Computed values

MgHg4STe4 (space group Imm2) by HSEsol → calculated smallest direct gap 0.204 eV
InGaS3 (space group Cmc21), -1.5% biaxial strain in the (010) plane by LDA → calculated smallest direct gap 1.819 eV; vs experiment: unstrained InGaS3 (P61): band gap = 2.73 eV (imaging spectroscopic ellipsometry)
PNO (space group Cc, No. 9) by HSE06 → calculated smallest direct gap 7.210 eV
LaAgO3 (space group Ama2, No. 40), in the unit cell of LaCuO3 by HSE06 → calculated smallest direct gap 2.954 eV
GeH3Cl (space group Cmc21, No. 36), pressurized to 1.5 GPa by GW (G₀W₀@HSE06) → calculated smallest direct gap 7.952 eV
GaNbO4 (space group I41md, No. 109) by revPBE0 → calculated smallest direct gap 4.255 eV
ordered SnS1.5Se0.5 (space group C2/m, No. 12) by GW (G₀W₀@PBEsol) → calculated smallest direct gap 1.521 eV
beta-Cu2HgI4 (space group I-42m) by HSE06 → calculated smallest direct gap 1.949 eV; vs experiment: Cu2HgI4 (I-42m): band gap = 1.96 eV (film, optical measurement)